DFT results

GeSiO4 in C222_1, N-on-O substitution (site 2 of 2), substitution level 1/16 | PBE | computed maximum bandgap in the neighbourhood of the Fermi energy 2.624 eV | computed gap between the highest occupied and lowest unoccupied levels 1.048 eV
InGaZnO4 in R3m, Al-on-In substitution, substitution level 1/4 | HSE06@PBE | computed maximum bandgap in the neighbourhood of the Fermi energy 3.221 eV | computed gap between the highest occupied and lowest unoccupied levels 3.221 eV [experimental value: undoped InGaZnO4 (R-3m): band gap = 3.27 eV (powder, optical gap)]